HSE gives SnHgSr2 (No. 123) (P4/mmm-type order, 33% pairs of dissimilar atoms) a calculated band gap of 0.00 eV.
GGA-PBEsol predicts that Li2HSbS4 (No. 1) (remark: doubtful) has a hole mass (harmonic mean over directions) of 1.636 m_e.
PBE0 gives Al2In3P4As (No. 160) a calculated smallest direct gap of 2.268 eV.
HSEsol gives Pd5FeSb (No. 123) (-1.5% uniaxial strain parallel to [110]) a calculated band gap of 0.00 eV.
r2SCAN+D3(BJ) gives COTe (No. 160) an elastic constant C13 of 1.51 GPa, an elastic constant C33 of 31.25 GPa, an elastic constant C44 of 3.01 GPa and a Poisson's ratio (Hill average) of 0.236.
HSE gives PdNi5 (No. 123) (moments aligned ferromagnetically) a calculated band gap of 0.00 eV.
r2SCAN+rVV10 predicts that Sn2MgCl6 (No. 12) has a formation energy of -1.50 eV per atom.
Measurements on Zn3CdO4 (alloy, P63mc) find a band gap of 2.46 eV (film, near-band-edge luminescence). rSCAN gives Zn3CdO4 (No. 115) (-0.75% (001) biaxial strain) a calculated band gap of 0.64 eV.